First-principles data

LaScO3 [No. 156], under 16 GPa pressure by MACE-MPA-0 (machine-learned potential) → volume 13 Å³/atom; vs expt.: LaScO3 (Pnma) at ambient pressure: volume 13.31 Å³/atom (diffraction)
Pb4SSeTe2 [No. 160] by PBEsol → volume 33 Å³/atom
Sn5STe4 [I4/mmm] by PBE → volume 31 Å³/atom
ScPb2SbO6 [No. 123], (100)-plane biaxial strain: +2.4% by r2SCAN+rVV10 → volume 14 Å³/atom
CuZnO2 [No. 156] by MACE-MPA-0 (machine-learned potential) → volume 12 Å³/atom
ilmenite CdSnO3 by SevenNet-0 (machine-learned potential) → volume 14 Å³/atom
CoNiIn [No. 156], (0001)-plane biaxial strain: +3% by PBEsol → volume 14 Å³/atom
Ba2HfSnTe6 [No. 164], under 3 GPa pressure by PBE → volume 32 Å³/atom
WMoN2 [No. 25] by PET-OMAD-S (machine-learned potential) → volume 10 Å³/atom
Li2MnMo3O8 [No. 186] by PBE → volume 11 Å³/atom
ZnSnO3 [No. 13], (001)-plane biaxial strain: -2% by PBE → volume 11 Å³/atom
BiNbSe4 [No. 10], (100)-plane biaxial strain: +1.5% by PBE+D3(BJ) → volume 25 Å³/atom